Computed values

r2SCAN run on In5AlP5Sb (P3m1) finished: lattice parameter along the a axis = 4.193 Å, cell parameter along the c axis = 20.72 Å
r2SCAN run on hexagonal CaRh6As4 (P-6m2) finished: lattice parameter along the a axis = 7.226 Å, cell parameter along the c axis = 3.775 Å; vs observed: a = 7.201, c = 3.755 Å (diffraction)